Simulation summary

TaVSi2Sb2 (space group P4mm) by PET-OMat-S (machine-learned potential) → compression modulus 137 GPa
NaCaP (space group F-43m) by PET-OMat-S (machine-learned potential) → compression modulus 37 GPa
monoclinic HgCPN (space group No. 11) by rVV10 → compression modulus 19 GPa
tetragonal Ti2ZnSn (space group No. 123) by HSEsol → compression modulus 127 GPa
hexagonal YHfPt4Si2 (space group No. 187) by DFT-PBEsol → compression modulus 183 GPa
orthorhombic V4CN3 (space group No. 35) by DFT-PBEsol → compression modulus 346 GPa
trigonal WIr2Si2 (space group No. 164) by DFT-PBEsol → compression modulus 242 GPa
tetragonal Mg6PtAg (space group No. 139) by PET-OMat-S (machine-learned potential) → compression modulus 51 GPa
rhombohedral Fr4ZnAs2 (space group No. 166) by DFT-PBEsol → compression modulus 13 GPa
tetragonal Mg2CdZnS4 (space group No. 121) by DFT-HSE06 → compression modulus 63 GPa
monoclinic Zn2Ge3O8 (space group No. 12) by MACE-MPA-0+D3(BJ) (machine-learned potential) → compression modulus 146 GPa
HfAgZn2 (space group Fm-3m) by DFT (LDA) → compression modulus 135 GPa
monoclinic Cu2MgSnSSe3 (space group No. 8) by MACE-MPA-0 (machine-learned potential) → compression modulus 54 GPa
SnPtSe4 (space group Imma) by DFT-r2SCAN → compression modulus 41 GPa
orthorhombic MgHfAg4 (space group No. 65) by DFT-PBEsol → compression modulus 114 GPa
monoclinic Li2CaThTe4 (space group No. 10) by PET-OMat-S (machine-learned potential) → compression modulus 29 GPa
orthorhombic Na2Be2AsP (space group No. 74) by MACE-MPA-0 (machine-learned potential) → compression modulus 48 GPa
cristobalite-type PNO (space group No. 24) by DFT-r2SCAN → compression modulus 58 GPa; vs lab value: PNO (alloy, I-42d): bulk modulus = 71 GPa (X-ray diffraction in a diamond anvil cell to 48 GPa)
cubic Zr3VRu4 (space group No. 229) by SevenNet-0 (machine-learned potential) → compression modulus 199 GPa
trigonal SrIn2H2 (space group No. 164) by DFT-PBEsol → compression modulus 40 GPa
tetragonal Hf3Nb5Ru4 (space group No. 139) by MACE-MPA-0 (machine-learned potential) → compression modulus 212 GPa
rhombohedral Li4AgCl5 (space group No. 166) by DFT-HSE06 → compression modulus 34 GPa
tetragonal FeCu2Zn4 (space group No. 139) by PET-OMat-S (machine-learned potential) → compression modulus 89 GPa
TiSi2-type RuAl2 by PET-OMAD-S (machine-learned potential) → compression modulus 165 GPa